DFT results

We ran hybrid DFT (HSE06) on Mg3Li2S4 (R-3m) and found that its calculated energy gap is 4.30 eV. When AlInO3 (P63/mmc) is calculated with hybrid DFT (HSE06), the calculated energy gap is 4.11 eV. We ran DFT-PBEsol on K2VO2(PO4) (Cc) and found that its calculated energy gap is 3.28 eV. We ran hybrid DFT (HSE06) on BeCaH4 (I41/a) and found that its calculated energy gap is 4.00 eV. When Ba2PCl (Fd-3m) is calculated with r2SCAN+rVV10, the calculated energy gap is 1.27 eV. We ran hybrid DFT (HSE06) on α-ZrNCl (Pmmn) and found that its calculated energy gap is 2.92 eV. Experiment gives ZrNCl (R-3m) a band gap of 2.5 eV. When LuTlTe2 (P-3m1) is calculated with r2SCAN+rVV10, the calculated energy gap is 0.11 eV. When calcium chloride iodide (P4/nmm) is calculated with DFT (r2SCAN), the calculated energy gap is 4.68 eV. When CrUO5(SeO4) (P-1) is calculated with hybrid DFT (HSE06), the calculated energy gap is 3.58 eV. We ran DD-RSH-CAM with spin-orbit coupling on BiSbBr6 (R3) and found that its calculated energy gap is 3.17 eV. When calcium pyrovanadate (C2/m) is calculated with DFT (r2SCAN), the calculated energy gap is 3.61 eV. In experiments on Ca2V2O7 (P-1), the band gap is 2.67 eV (powder, UV-visible absorption edge). We ran hybrid DFT (HSE06) on TiCuLa3S7 (P63) and found that its calculated energy gap is 2.59 eV. We ran r2SCAN+rVV10 on half-Heusler SnNiTh and found that its calculated energy gap is 0.42 eV. We ran hybrid DFT (HSE06) on InBa2SbTe5 (Cmc21) and found that its calculated energy gap is 1.18 eV. We ran hybrid DFT (HSE06) on KAlTe2 (I4/mcm) and found that its calculated energy gap is 2.43 eV. When Th3La2N4 (R-3m) is calculated with DFT (r2SCAN), the calculated energy gap is 0.00 eV. When BAs (R3m) is calculated with hybrid DFT (HSE06), the calculated energy gap is 1.85 eV. Experiment gives BAs (cubic (zinc blende), F-43m) a band gap of 1.82 eV (single crystal, 300 K, UV-visible absorption). We ran hybrid DFT (HSE06) on PdLaSbO6 (P312) and found that its calculated energy gap is 3.58 eV. When Th2ZnSb2N2 (P-4m2) is calculated with DFT (r2SCAN), the calculated energy gap is 0.00 eV. We ran hybrid DFT (HSE06) on Pr2La2O4Se3 (Amm2) (remark: 4f levels left out) and found that its calculated energy gap is 2.39 eV. When AcNaPo2 (R-3m) is calculated with r2SCAN+rVV10, the calculated energy gap is 1.68 eV. When PtLi2Si3 (P63/mmc) is calculated with DFT (r2SCAN), the calculated energy gap is 0.00 eV. When rutile nickel(IV) oxide is calculated with hybrid DFT (HSE06), the calculated energy gap is 0.07 eV. We ran DFT (r2SCAN) on YPt2Sn2 (P-3m1) and found that its calculated energy gap is 0.00 eV. When CsCu2I3 (Cmcm) is calculated with hybrid DFT (HSE06), the calculated energy gap is 3.24 eV. We ran GW (G0W0@r2SCAN) on BaHf(BO3)2 (R-3c) and found that its calculated energy gap is 7.73 eV. We ran DFT (r2SCAN) on PdRb2F6 (Fm-3m) and found that its calculated energy gap is 2.82 eV. When Cu2Ba2O3 (C2/m) is calculated with hybrid DFT (HSE06), the calculated energy gap is 3.53 eV. When Co4La3Ge2Si2 (I4/mmm) is calculated with DFT (r2SCAN), the calculated energy gap is 0.00 eV. We ran r2SCAN+rVV10 on disodium hexachlorostannate (R-3) and found that its calculated energy gap is 3.63 eV. When GeS (Pca21) is calculated with hybrid DFT (HSE06), the calculated energy gap is 1.27 eV. In experiments on GeS (phase not stated), the band gap is 1.65 eV (direct). When CaTbAl4 (R-3m) is calculated with BEEF-vdW (remark: 4f levels left out), the calculated energy gap is 0.00 eV.